First-principles data

When a 2D slab of GaS is calculated with RPBE, the ionization energy is 6.03 eV.
When cubic KBH4 (No. 216) (uniaxially strained by -1% along [110]) is calculated with WC, the m_h* (harmonic average over directions) is 1.427 m₀, the E_strain is 0.184 meV/atom and the applied uniaxial stress (σ > 0 for tension) is -0.232 GPa.
When orthorhombic SrMg2 (No. 63) is calculated with DFT (PBE), the formation energy per atom is -0.03 eV/atom. When SrMg2 (Laves phase, P63/mmc) is measured, the formation enthalpy is -21.3 kJ/mol, or -0.0737 eV/atom.
We ran DFT (PBE) on fluorite-type PtGa2 (No. 225) and found that its bulk modulus K is 108 GPa.
We ran DFT (PBEsol) on AgInS2 (Ama2) and found that its formation energy per atom is -0.39 eV/atom.
When trigonal AuCu5I6 (No. 156) ((11-20) plane strained biaxially by +2%) is calculated with GFN1-xTB (tight binding), the volume per atom is 31.2 Å³ per atom.
When GeSi5C2 (Pmm2) (+1% biaxial strain in the (001) plane) is calculated with DFT (PBE), the volume per atom is 15.4 Å³ per atom.
We ran MACE-MPA-0 (machine-learned potential) on SbGaAl2N4 (Pm) (remark: without LO-TO splitting) and found that its maximum zone-center phonon frequency (no LO-TO splitting) is 643 cm-1.
When a 2D slab of PdTe2 (-1% equibiaxial in-plane strain) is calculated with DFT (PBEsol), the ionization energy is 5.15 eV.
When trigonal Cu4AlGa3O8 (No. 164) is calculated with MACE-MPA-0 (machine-learned potential), the Hill-averaged shear modulus G_H is 58.54 GPa, the Young's modulus (Voigt–Reuss–Hill average) is 154.5 GPa, the elastic stiffness coefficient c11 is 214.6 GPa, the elastic stiffness coefficient c12 is 75.60 GPa, the elastic stiffness coefficient c13 is 85.33 GPa and the elastic stiffness coefficient c33 is 420.4 GPa.
When γ-TiCu ((001) plane strained biaxially by +0.75%) is calculated with EAM (force field), the volume per atom is 14.9 Å³ per atom. As measured, unstrained TiCu (P4/nmm) has a volume of 14.22 Å³/atom (diffraction).
When trigonal Ti5NbN6 (No. 164) (uniaxially strained by +1.5% along [1-100]) is calculated with GFN1-xTB (tight binding), the volume per atom is 8.6 Å³ per atom.